Computed values

| crystal | space group | method | volume [Å³/atom] | expt. |
|---|---|---|---|---|
| BaZrGe₂O₇ | Imma | SevenNet-l3i5+D3(BJ) (machine-learned potential) | 12 | - |
| fluorite-type PtSn₂ | - | LDA | 22 | volume = 22.19 Å³/atom (diffraction) |